Calculated properties

Task: estimate the r2SCAN+D3(BJ)+SOC result for VSSe (space group P63mc).
Answer: DOS within ~0.2 eV of E_F 0.480 states/eV per atom, maximum local spin moment 1.234 μ_B and largest orbital moment magnitude on any atom 0.014 μ_B

Q: What does BEEF-vdW give for BaK₂O₂ (space group P3̄m1, #164)?
A: The second-order elastic constant C33 is 13.45 GPa, the second-order elastic constant C44 is 16.29 GPa, the Poisson's ratio (Voigt–Reuss–Hill average) is 0.234, the speed of sound (longitudinal, polycrystalline) is 3.306 km s⁻¹, the v_t (polycrystal) is 1.949 km s⁻¹ and the Debye temperature Θ_D from the average sound velocity is 224.7 K.

Task: estimate the r2SCAN-L result for AlIn₂N₃ (space group I4̄m2, #119) ((001) plane strained biaxially by +1.5%, remaining dimensions unchanged).
Answer: calculated band-gap energy 0.5 eV

Task: estimate the M11 result for Cd2ZnS2Te (space group P3m1).
Answer: calculated band-gap energy 4.9 eV

Task: estimate the TPSS result for GeIn (space group P4/mmm, #123).
Answer: heat of formation 0.1 eV per atom

Task: estimate the GAM result for AlAs₂In₄NSb₂ (space group Cm, #8).
Answer: DOS within ~0.4 eV of E_F 0.102 states/eV per atom

Q: What does AM05 give for AgCo₃La₂Si₄ (space group C222, #21) (remark: doubtful: it includes the strain energy of another functional's geometry)?
A: The mixing energy relative to LaAg₂Si₂ and LaCo₂Si₂ in the I4/mmm structure is 80.57 meV per atom.

Q: What does r²SCAN give for Al₂GaN₃ (space group I4/mmm, #139) (-2.4% (001) biaxial strain)?
A: The average volume per atom is 8 Å3/atom.

Q: What does GGA-PBEsol give for AlFeGa (space group Fdd2, #43)?
A: The v_t (polycrystal) is 3.642 km s⁻¹ and the Debye temperature Θ_D from the average sound velocity is 519.0 K.

Q: What does r²SCAN give for Mo₂P₄TaW (space group Amm2, #38)?
A: The unit-cell parameter a is 3.217 Å, the unit-cell edge length b is 6.500 Å, the lattice constant c is 11.29 Å, the density is 9.574 g cm⁻³ and the average nearest-neighbor distance is 2.466 Å.

Q: What does r²SCAN give for Co₂IrTi (space group P4/mmm, #123)?
A: The basal-plane ρλ is 8.752 10⁻¹⁶ Ω m² and the ρλ product along [001] is 6.407 10⁻¹⁶ Ω m².

Task: estimate the GGA-PBEsol result for MgSmZn (space group P6̄2m, #189).
Answer: DOS within ~0.2 eV of E_F 4.138 states/eV per atom, near-E_F spin polarization 81.56 % and maximum local spin moment 5.739 μ_B

Q: What does PBE0 give for SiH3I (space group Cmc21) (at 4 GPa)?
A: The calculated band-gap energy is 5.0 eV.

Q: What does HSE give for W4Ti2C3Si3 (space group P3m1)?
A: The DOS within ~0.4 eV of E_F is 0.366 states/eV per atom.

Task: estimate the vdW-DF2 result for GaAl3PAs3 (space group Cm).
Answer: calculated band-gap energy 1.0 eV

Task: estimate the GGA-PBEsol result for Cl₄I₂InNa₃ (space group P1̄, #2) (+2% (001) biaxial strain).
Answer: calculated minimum direct band gap 2.037 eV

Q: What does GGA-PBEsol give for Cd₂Se₃Zn (space group P3m1, #156)?
A: The average volume per atom is 26 Å3/atom.

Task: estimate the r²SCAN result for wurtzite BAs (space group P63mc) (-0.5% biaxial strain in the (10-10) plane).
Answer: lattice constant c 5.551 Å, density 5.244 g cm⁻³, average nearest-neighbor distance 2.060 Å, shortest B nearest-neighbour distance 2.060 Å, largest B–ligand distance in the first coordination shell 2.078 Å and strain perpendicular to the (101̄0) plane 0.112 %
Experiment gives unstrained BAs (F-43m) a density of 5.22 g/cm³.

Task: estimate the HISS result for GaLaZn (space group P4/nmm, #129).
Answer: calculated band-gap energy 0.0 eV

Task: estimate the HSE result for rock-salt indium(II) telluride.
Answer: DOS within ~0.4 eV of E_F 0.384 states/eV per atom

Q: What does r²SCAN give for Al₃As₅In₂ (space group I4̄m2, #119)?
A: The second-order elastic constant C33 is 100.9 GPa, the second-order elastic constant C44 is 48.77 GPa, the Poisson's ratio (Voigt–Reuss–Hill average) is 0.268, the hardness (Vickers, empirical estimate) is 5.695 GPa, the speed of sound (longitudinal, polycrystalline) is 5.106 km s⁻¹ and the v_t (polycrystal) is 2.875 km s⁻¹.

Q: What does GGA-PBEsol give for Al₂As₃Ga₃P₂ (space group Cm, #8) (+1.5% shear deformation between [001] and [010])?
A: The lowest zone-centre optic mode frequency (negative when imaginary) is 68.52 cm-1.

Q: What does GGA-PBEsol give for CaPdNiP2 (space group I-4m2) (+2.4% uniaxial strain along [001])?
A: The lowest zone-centre optic mode frequency (negative when imaginary) is 97.58 cm-1.

Task: estimate the PET-MAD-S 1.6 (machine-learned potential) result for lithium hydride (space group R3m, #160) (-4.5% (0001) biaxial strain).
Answer: average volume per atom 7 Å3/atom
When unstrained LiH (Fm-3m) is measured, the volume is 8.45 Å³/atom (diffraction).

Task: estimate the HSE result for AsGaIn₃P₃ (space group Amm2, #38).
Answer: calculated band-gap energy 1.2 eV

Q: What does r²SCAN give for Br₃Cl₂In₂Tl₃ (space group Cm, #8) (+1.2% (001) biaxial strain)?
A: The calculated band-gap energy is 2.0 eV.

Task: estimate the r²SCAN result for Cd₂Mg₂Se₃Te (space group Cm, #8).
Answer: ⟨d⟩ from the Cd site to its 6 NNs 2.890 Å

Task: estimate the PBEsol+DMFT result for CTaTi₃ (space group Pm3̄m, #221).
Answer: maximum long-time d-shell magnetic moment in the paramagnetic phase 0.114 μ_B, largest unscreened (instantaneous) d-shell local moment 1.573 μ_B and QP mass enhancement 1.141

Task: estimate the GGA-PBEsol result for Cu₂Ga₂HfIr₂Ti (space group P4̄m2, #115).
Answer: calculated band-gap energy 0.0 eV

Task: estimate the LDA result for Zn6HfO8 (space group Fm-3m).
Answer: m_h* (harmonic average over directions) 0.860 m0

Q: What does PET-OMAD-S (machine-learned potential) give for AgH₆KRbRh (space group P3m1, #156) (remark: without LO-TO splitting)?
A: The highest Γ-point phonon frequency is 1831 cm-1.

Q: What does GGA-PBEsol give for Ag₂Br₃Cl₂Cs₃ (space group I4/mmm, #139)?
A: The electron effective mass is 0.36 m0.